Simulation summary

We ran mBEEF on α-copper(I) gallium oxide and found that its atomic volume is 11.1 Å3/atom. In the lab, it shows a volume of 11.32 Å³/atom (diffraction).
We ran r2SCAN meta-GGA on calcium lanthanum sulfide (Ca2LaS3) (P-3m1, #164) and found that its atomic volume is 23.9 Å3/atom.
When lanthanum cobalt silver silicide (La2CoAg3Si4) (C222, #21) is calculated with SevenNet-0 (machine-learned potential) (remark: not the ground state), the G_VRH is 33.32 GPa, the Hill-averaged Young's modulus is 89.70 GPa, the highest phonon frequency at q = 0 for the cell used in the calculation is 376.2 cm⁻¹, the E_mix (ref. LaAg2Si2 and LaCo2Si2, both I4/mmm) is 48.35 meV per atom, the isotropic Poisson ratio (VRH) is 0.346 and the polycrystalline longitudinal sound velocity is 4.591 km/s.
We ran HSE06 hybrid DFT on ordered Sn0.25Ge0.75 (P-4m2, #115) (-0.5% isotropic strain within the (001) plane) and found that its computed band-gap energy is 0.00 eV.
When indium tantalum aluminum boride (In2TaAlB8) (P6/mmm, #191) is calculated with HSE06 hybrid DFT, the computed band-gap energy is 0.00 eV.
When In4NAs3 (P3m1, #156) (at 6 GPa) is calculated with r2SCAN meta-GGA (remark: without LO-TO splitting), the top zone-centre optical mode is 532 cm⁻¹.
We ran GGA-PBEsol on intermetallic Pt3Ni2Cu (P4/mmm, #123) and found that its computed band-gap energy is 0.00 eV.
When CdTe (cadmium(II) telluride) (Cm, #8) is calculated with HSE06 hybrid DFT, the computed band-gap energy is 1.53 eV. Experimentally, CdTe (F-43m) has a band gap of 1.5 eV (bulk).
When C9Si (R3m, #160) is calculated with GGA-PBEsol, the formation energy is 0.30 eV per atom.
When intermetallic Mn2CoIn (F-43m, #216) is calculated with CHGNet 0.3.0 (machine-learned potential) (remark: not the ground state; without LO-TO splitting), the top zone-centre optical mode is 193 cm⁻¹.
When intermetallic CrMn2Ni (Fm-3m, #225) (+1.2% isotropic strain within the (001) plane) is calculated with optPBE-vdW (remark: doubtful), the lowest optical-branch frequency at the BZ center (negative for an imaginary mode) is 202.5 cm⁻¹.
When ordered TaMo0.5W0.5C (P3m1, #156) is calculated with HISS, the computed band-gap energy is 0.00 eV.
We ran HSE06 hybrid DFT on GaSb (gallium(III) antimonide) and found that its lattice parameter along the a axis is 6.140 Å, its ρ is 5.496 g/cm^3, its mean NN distance is 2.659 Å and its Sb–neighbour distance averaged over the 4 closest atoms is 2.659 Å. As measured, it has a = 6.1 Å (cubic) and a density of 5.6137 g/cm³ (single crystal, 298 K).
When AgBiOSe (P4/nmm) (-1.5% biaxial strain in the (110) plane) is calculated with DFT-LDA (remark: without LO-TO splitting), the top zone-centre optical mode is 433 cm⁻¹.
When GaSiP (R3m, #160) is calculated with GGA-PBEsol, the ΘD (elastic) is 479.9 K.
When beryllium cadmium oxide (BeCd2O3) (Imm2, #44) is calculated with r2SCAN meta-GGA (remark: doubtful), the mean electronic dielectric constant ε∞ is 4.812 and the zero-frequency electronic refractive index (directional average) is 2.194.
When tantalum niobium boride (Ta2NbB6) (P6/mmm, #191) is calculated with mBEEF, the formation energy is -0.63 eV per atom.
When LiI (P-3m1) is calculated with HSE06+D3, the lattice parameter along the a axis is 4.609 Å, the c lattice constant is 7.073 Å, the ρ is 3.416 g/cm^3, the mean NN distance is 2.735 Å, the shortest I nearest-neighbour distance is 2.735 Å and the maximum distance from I to its first-shell neighbors is 2.815 Å. Measurements on LiI (Fm-3m) find a density of 4.08 g/cm³ (298 K, Eu-activated).
We ran HSE06 hybrid DFT on GaAsSSe3 (P1, #1) and found that its computed smallest direct gap is 2.377 eV.
We ran GGA-PBEsol on ordered In0.5Ga0.5P (Cmmm, #65) (at 6 GPa) and found that its computed band-gap energy is 1.00 eV. Experimentally, In0.5Ga0.5P (phase not stated) at ambient pressure has a band gap of 1.8 eV.
When LaInAlSn (Pmmm) is calculated with r2SCAN+SOC, the computed band-gap energy is 0.00 eV.
When CuZnHgBTe4 (I-4) is calculated with MACE-MPA-0 (machine-learned potential), the bulk modulus K is 46 GPa.
We ran rVV10+U on CaLa2Zn (P4/mmm) and found that its atomic volume is 33.1 Å3/atom.
When BaOsO3 (Pm-3m) (at 12 GPa) is calculated with HSE06 hybrid DFT, the lowest optical-branch frequency at the BZ center (negative for an imaginary mode) is 141.1 cm⁻¹.